Computed values

Calculations on antifluorite Mg2Sn (Fm-3m) with DFT-PBE (remark: doubtful) yield a D(E) averaged from about 0.2 eV below to about 0.2 eV above EF of 0.088 states/eV per atom. With DFT-PBE, we obtain for TaMoCo3Ni3 (Pm) (-2.25% biaxial strain in the (001) plane) an average volume per atom of 11.6 Å^3/atom. With DFT-r2SCAN, we obtain for Nb3RuCN2 (I4mm) (pressure: 4 GPa) a lattice parameter a of 4.364 Å, a c lattice constant of 8.544 Å, a volumetric mass density of 8.568 g cm⁻³, a mean nearest-neighbour distance of 2.145 Å, a minimum first-shell coordination distance d_min of N of 2.118 Å and a maximum first-shell bond length around nitrogen of 2.189 Å. Calculations on intermetallic Mg3Ag4In (R-3m) ((0001) biaxial strain, ε = +0.5%) with DFT-r2SCAN yield a strain perpendicular to the (0001) plane of -0.226 %. Calculations on ordered Ta0.5Nb0.5Cr2 (F-43m) ((001) biaxial strain, ε = +2%) with vdW-DF-C09 yield a D(E) averaged from about 0.2 eV below to about 0.2 eV above EF of 0.989 states/eV per atom. Calculations on HfSi4C5 (R3m) with DFT-PBE yield an E_f of -0.15 eV per atom. With DFT-PBEsol, we obtain for intermetallic Fe2Re (P6_3/mmc) (remark: doubtful: it includes the strain energy of another functional's geometry) an E_f of -0.05 eV per atom. Calculations on Pb3Si3C4Ge2 (P3m1) (pressure: 20 GPa) with DFT-PBE yield a D(E) averaged from about 0.4 eV below to about 0.4 eV above EF of 0.170 states/eV per atom. Calculations on L12 ScGa3 (Pm-3m) with MACE-MPA-0 (machine-learned potential) yield an average volume per atom of 17.6 Å^3/atom. Experiment gives it a volume of 17.17 Å³/atom (diffraction). With LDA (VWN), we obtain for TiSiO4 (Cmmm) a harmonic mean of the directional hole effective masses of 1.739 m_e. Calculations on manganese ruthenium cobalt germanide (MnRuCo2Ge2) (P-3m1) with PET-OMat-S (machine-learned potential) (remark: without LO-TO splitting) yield a highest-frequency Γ mode without LO–TO splitting of 258 cm-1. With PET-OMAD-S+D3(BJ) (machine-learned potential), we obtain for cubic SrHfO3 (Pm-3m) (remark: without LO-TO splitting) a highest-frequency Γ mode without LO–TO splitting of 601 cm-1. With EAM (force field), we obtain for Co2AgCu2 (R-3m) a C44 of 28.82 GPa, a ν (Hill average) of 0.371, a longitudinal wave velocity of the polycrystalline aggregate of 4.425 km s⁻¹, a polycrystalline shear wave velocity of 2.005 km s⁻¹ and a θD from the mean sound velocity of 286.9 K. Calculations on tantalum vanadium tungsten carbide (TaVWC3) (Imm2) with DFT (LDA) yield a D(E) averaged from about 0.2 eV below to about 0.2 eV above EF of 0.516 states/eV per atom. Calculations on indium bromide (InBr) (Cmcm) (uniaxial [100] strain of +1%) with rev-vdW-DF2 yield an average volume per atom of 32.3 Å^3/atom. Experimentally, unstrained InBr (Cmcm) has a volume of 32.67 Å³/atom (diffraction). Calculations on lanthanum scandium aluminum sulfide (La2ScAlS6) (P4/mmm) with WC yield a computed min. direct gap of 1.183 eV. Calculations on HfZr3O8 (P-4m2) with DFT-PBEsol yield a minimum optical phonon frequency ω_min at the Γ point (imaginary modes negative) of 45.08 cm-1 and an orientationally averaged electronic relative permittivity εr,∞ of 5.479. With DFT-r2SCAN, we obtain for thorium copper hydride (ThCu2H2) (P6/mmm) (remark: without LO-TO splitting) a highest-frequency Γ mode without LO–TO splitting of 996 cm-1. Calculations on Cs4BiTaH12 (P-3m1) with PET-MAD-S 1.6+D3(BJ) (machine-learned potential) yield a minimum optical phonon frequency ω_min at the Γ point (imaginary modes negative) of -145.8 cm-1. With PET-MAD-S 1.6 (machine-learned potential), we obtain for lithium indium carbide (LiInC12) (P6/mmm) a C11 of 624.8 GPa, a C12 of 134.2 GPa, a C13 of 2.33 GPa, a C33 of 41.15 GPa and a C44 of -4.99 GPa. Calculations on SrTiO3 (Imma) with r2SCAN+rVV10 (remark: doubtful) yield a harmonic mean of the directional hole effective masses of 1.381 m_e. Calculations on cadmium titanium tin oxide (Cd2TiSnO6) (R3) ((0001) biaxial strain, ε = -0.8%) with DFT-r2SCAN yield a computed min. direct gap of 2.994 eV. With PET-OMat-S (machine-learned potential), we obtain for Hf7CN6 (R-3m) a K0 of 251 GPa. Calculations on ordered Sn0.5Si0.5O2 (Cmmm) with HSE06@PBE yield a computed min. direct gap of 3.664 eV. Calculations on ordered W0.375Mo0.625N (P-3m1) with PET-OMAD-S (machine-learned potential) yield a minimum optical phonon frequency ω_min at the Γ point (imaginary modes negative) of 57.12 cm-1. With Stillinger-Weber (force field), we obtain for Zn3S2Se (I-4m2) ((001) biaxial strain, ε = -0.5%) an average volume per atom of 20.8 Å^3/atom. With PET-OMAD-S+D3(BJ) (machine-learned potential), we obtain for indium telluride (InTe) (P6_3/mmc) an average volume per atom of 32.9 Å^3/atom. In the lab, InTe (Fm-3m) shows a volume of 29.22 Å³/atom (diffraction). With AM05, we obtain for Hf2Ti7 (Amm2) (+2% uniaxial strain along [100]) a D(E) averaged from about 0.2 eV below to about 0.2 eV above EF of 0.962 states/eV per atom, an energy relative to the unstrained structure of 4.731 meV/atom and a uniaxial stress (tension positive) of 4.351 GPa. With PET-OMAD-S (machine-learned potential), we obtain for In2GaAlN4 (P3m1) (P3m1 order with 40% unlike pairs) an average volume per atom of 13.2 Å^3/atom. With PW91, we obtain for Ge2Bi2Te5 (Cm) (+1% biaxial strain in the (100) plane) a computed min. direct gap of 0.322 eV. Calculations on 2H-WSSe ([0001]–[11-20] shear strain: +3.6%) with PBE+D3(BJ) yield a minimum optical phonon frequency ω_min at the Γ point (imaginary modes negative) of 24.62 cm-1, an orientationally averaged electronic relative permittivity εr,∞ of 12.47 and an isotropically averaged refractive index n(λ → ∞) of 3.531. With DFT-r2SCAN, we obtain for yttrium scandium indium nitride (YScInN3) (Imm2) an average volume per atom of 13.0 Å^3/atom.